Calculated properties

Crystal  Symmetry  System  Method  Remark  Result  experiment
ordered Sn$_{0.25}$Ge$_{0.25}$Si$_{0.5}$O$_{2}$  Cmm2, No. 35  neutral O monovacancy (VO) (next to 1 Ge and 2 Si), relative to the pure elements, supercell of 24 atoms  PBE  -  formation enthalpy 4.17 eV  -
CdAl$_{2}$(100)  I4/mmm, No. 139  6.1 Å slab  PBEsol  doubtful: it includes the strain energy of another functional's geometry  E$_{surf}$ 0.90 J/m²  -
AlGa$_{2}$PAs$_{2}$(010)  Imm2, No. 44  4.0 Å slab  SCAN  doubtful: it includes the strain energy of another functional's geometry  E$_{surf}$ 0.64 J/m²  -
InPd$_{2}$Sr$_{2}$  P$\bar{1}$, No. 2  substitutional Ag on the In site (AgIn), 1-in-6 replacement  PBEsol  -  substitution energy E$_{sub}$ 0.87 eV  -
ordered Ta$_{0.5}$Nb$_{0.5}$N(11$\bar{2}$0)  P$\bar{6}$m2, No. 187  7.3 Å slab  PBE  -  WF 3.81 eV  -
zinc blende SnC(110)  F$\bar{4}$3m, No. 216  9.0 Å layer with hydrogen surface passivation  PBE  -  calculated band-gap energy 1.71 eV  -
2H-Ag(0001)  -  12.1 Å slab  WC  -  WF 4.55 eV  Ag (Fm-3m): work function = 4.64 eV
HfVS4  P2/m  sheet, 2 layers  PBE+D3(BJ)  -  N(E) within ~0.2 eV of E$_{F}$ 0.453 states/eV per atom; spin polarization near the Fermi level 89.96 %; maximum spin magnetic moment on a single atom 1.042 Bohr magnetons  -
Zn2TiO4  P4322  -  r2SCAN  -  a-axis lattice constant 6.011 Å; c-axis lattice parameter 8.395 Å  a = 5.993, c = 8.427 Å (powder)
Mo$_{2}$Zr$_{2}$S$_{7}$Br  Pm, No. 6  two solute atoms near each other  vdW-DF-C09  doubtful: it includes the strain energy of another functional's geometry  E(pair) − E(isolated defects) 0.061 eV  -
chalcopyrite GaAgSe$_{2}$(110)  I$\bar{4}$2d, No. 122  8.6 Å slab  PW91  -  electron affinity (EA) 4.44 eV  -
NbTaN(11$\bar{2}$0)  P3m1, No. 156  7.7 Å slab  PET-OMAD-S (machine-learned potential)  -  E$_{surf}$ 2.78 J/m²  -
β-Si$_{3}$N$_{4}$  -  -  RPBE  doubtful: it includes the strain energy of another functional's geometry  E$_{form}$ -0.92 eV/atom  formation enthalpy = -828 kJ/mol (powder, 298.15 K, fluorine combustion calorimetry)
Ta2NbWC4  P3m1  neutral W vacancy, 32-atom cell, from the pure elements  PBE  doubtful: it includes the strain energy of another functional's geometry  formation enthalpy 3.28 eV  -
ordered In$_{0.5}$Ga$_{0.5}$Se$_{0.5}$Te$_{0.5}$  -  freestanding sheet  HSE06@PBE  -  calculated band-gap energy 2.14 eV  -
ordered PtGe$_{0.5}$Si$_{0.5}$  -  film, in (010) orientation,, slab thickness of about 12 Å, indexed in the ordered cell, Ge atoms nearest the surface replaced with Sn  PBE  -  mean nearest-neighbor separation 2.438 Å; thickness between the outermost atoms 11.18 Å; separation between a replacement atom and the closest atom in the rest of the thin film 2.738 Å  -
InTe  -  freestanding sheet  PBEsol  -  valence band maximum below the vacuum level 5.09 eV  -
Ta$_{3}$Se$_{2}$S$_{2}$  Cm, No. 8  -  r2SCAN  -  N(E) within ~0.4 eV of E$_{F}$ 0.428 states/eV per atom  -
L12 PtNi3  Pm-3m  -  LDA  -  N(E) within ~0.2 eV of E$_{F}$ 1.690 states/eV per atom; spin polarization near the Fermi level -62.34 %; maximum spin magnetic moment on a single atom 0.652 Bohr magnetons  -
tetragonal Heusler Rh$_{2}$FeSb(100)  -  8.1 Å slab  revPBE  -  net magnetic moment μ 0.93 μB per atom  -
CoPtFeMn(110)  P4mm, No. 99  4.0 Å slab  PBEsol  -  E$_{surf}$ 2.24 J/m²  -
ordered In$_{0.5}$Ga$_{0.5}$AlO$_{3}$  P1, No. 1  neutral F at an interstitial site (F$_{i}$), relative to the pure elements, supercell of 30 atoms  PBEsol  doubtful: it relaxed to a cell whose proportions differ from the given one's by over 8%  formation enthalpy -0.21 eV  -
In$_{2}$Y$_{3}$N$_{5}$(11$\bar{2}$0)  R$\bar{3}$m, No. 166  5.2 Å slab  LDA  -  WF 3.88 eV  -
PdBa$_{2}$O$_{3}$  Immm, No. 71  neutral Pd monovacancy (VPd), 30 atoms per supercell  PBE  -  average outward displacement of the defect's nearest neighbors 0.279 Å; largest host-atom relaxation distance 0.345 Å  -
PtZrS$_{2}$Te$_{2}$  Pm, No. 6  -  rev-vdW-DF2  -  a-axis lattice constant 6.164 Å; lattice constant b 3.774 Å; c-axis lattice parameter 6.171 Å  -
ordered Na$_{0.25}$Li$_{0.75}$GaS$_{2}$  P$\bar{4}$, No. 81  -  LDA  -  electron band mass 0.31 m₀  -
ordered Cd$_{0.5}$Hg$_{0.5}$Se(11$\bar{2}$0)  P3m1, No. 156  6.5 Å slab  PW91  -  calculated band-gap energy 1.66 eV  -
Na$_{2}$Te  -  film, in (110) orientation,, thickness ~8 Å, K replacing the outermost Na atoms  PBE+D3(BJ)  -  valence band maximum below the vacuum level 3.55 eV  -
ordered Hf$_{0.5}$Ti$_{0.5}$O$_{2}$  Pmc2$_{1}$, No. 26  -  PBEsol  -  volume per atom 18.3 Å^3/atom  -
RuIr$_{3}$  Imm2, No. 44  -  PBEsol  -  N(E) within ~0.4 eV of E$_{F}$ 1.059 states/eV per atom; orientationally averaged unscreened plasma frequency 8.075 eV; (ρλ)_avg over directions 4.557 10⁻¹⁶ Ω m²; ΔE$_{mix}$ vs. P63/mmc Ru and P63/mmc Ir -51.62 meV atom⁻¹  -
CuNi$_{2}$(100)  I4/mmm, No. 139  6.2 Å slab  EAM (force field)  -  E$_{surf}$ 3.01 J/m²  -
AlInScN$_{3}$(11$\bar{2}$0)  P3m1, No. 156  6.2 Å slab  PET-MAD-S 1.6 (machine-learned potential)  -  E$_{surf}$ 2.17 J/m²  -